Computed values

## beta-silicon nitride, uniaxial [112̄0] strain of +1.5%
PBE results
calculated band gap: 4.3 eV
experiment: unstrained Si3N4 (amorphous): band gap 5.0 eV (stoichiometric)

## wurtzite boron nitride
HSE06@PBE results
calculated band gap: 6.6 eV
experiment: BN (hexagonal, P63/mmc): band gap 6.4 eV (approximate)

## AlN₆Sc₅ (C2/m)
PBEsol results
remark: doubtful: the gap is so narrow that the bands may be crossed or inverted
calculated band gap: 0.0 eV

## ordered W₀.₂₅Mo₀.₇₅S₁.₂₅Se₀.₇₅ (Cm), biaxially strained by +1.5% in the (100) plane
HSE06@PBE results
calculated band gap: 1.2 eV

## alpha-germanium selenide (Pnma)
HSE06@PBE results
calculated band gap: 1.4 eV
experiment: band gap 1.2 eV (optical)

## Ge₆Hf₄Ni₇ (Im3̄m), uniaxial [001] strain of +0.8%
PBEsol results
calculated band gap: 0.0 eV

## AlSiGeTaO8 (I-4m2)
HSE06@PBE results
calculated band gap: 5.8 eV

## As₄Li₇V (C2/c), shear strain of +1.2% between the [100] and [010] directions
PBEsol results
calculated band gap: 0.9 eV

## As₂Ga₃Sb (Imm2), biaxially strained by -1% in the (100) plane
PBE results
calculated band gap: 0.0 eV

## titanium dioxide (TiO₂) (P3₂21), same cell size and shape as SnO₂
LDA+U results
calculated band gap: 3.9 eV
experiment: unstrained TiO2 (anatase, I41/amd): band gap 3.3 eV

## BiScO3 (R3c)
PBEsol results
calculated band gap: 3.1 eV

## MnP-type nickel monosilicide (Pnma), -3% equibiaxial strain in (001), other strain components zero
LDA results
calculated band gap: 0.0 eV
experiment: unstrained NiSi (Pnma): band gap 0 eV (a metal, no gap)